Calculated properties

Ag6AlAs (silver aluminum arsenide) [Pmm2] / PBEsol (remark: doubtful: it includes the strain energy of another functional's geometry) / formation energy: 0.01 eV/atom
K2AgNiF6 (potassium silver nickel fluoride) [Fm-3m] / PBE+U / largest spin moment on one atom: 1.740 μB
Pb3Ti2SnO9 (lead titanium tin oxide) [Cm] / PBE / lattice constant a: 11.22 Å / lattice constant b: 5.472 Å / lattice constant c: 7.323 Å / density: 7.418 g/cm³ / mean distance to the nearest neighbour: 2.021 Å / β of the conventional cell: 102.5 °
La2CoHfO6 (lanthanum cobalt hafnium oxide) [P4/mmm] / PBEsol (remark: doubtful) / net magnetic moment: 0.05 μB/atom
MnBr2 (manganese bromide), isolated sheet / r2SCAN (remark: not the ground state) / mean distance to the nearest neighbour: 2.695 Å / height between the outermost atoms: 3.017 Å / lattice constant a: 3.868 Å / mean distance from the Mn site to its 6 nearest neighbours: 2.695 Å
Nb3Si (niobium silicide) [I-4], biaxial ε_∥ = -2.25%, (001) plane / PBE / lattice constant a: 10.07 Å / lattice constant c: 5.258 Å / density: 7.638 g/cm³ / mean distance to the nearest neighbour: 2.574 Å / shortest distance from Si to its first shell of neighbours: 2.584 Å / longest distance from Si to its first shell of neighbours: 3.141 Å; vs experiment: unstrained Nb3Si (Ni3P type): density = 7.3 g/cm³
SiC [R-3m], +1.6% strain applied along the [11-20] axis / PBE / energy relative to the unstrained cell: 3.732 meV/atom / uniaxial stress, positive in tension: 6.661 GPa
ordered MnP0.5As0.5 [Pmn21], biaxial ε_∥ = -1.5%, (001) plane / PBEsol / longest distance from As to its first shell of neighbours: 2.692 Å / strain normal to the (001) plane: 1.175 %
SnSi2O6 [C2], at a pressure of 4 GPa / AM05 / volume: 12.6 Å³/atom
zincblende WN / PBEsol / volume: 12.3 Å³/atom; vs experiment: WN (P-6m2): volume = 10.23 Å³/atom (diffraction)
AuInS2, sheet / PBE (remark: doubtful) / work function: 4.36 eV
anatase-type SnO2, fixed ZrO2 cell / PBE / mean distance to the nearest neighbour: 2.090 Å / mean distance from the Sn site to its 6 nearest neighbours: 2.107 Å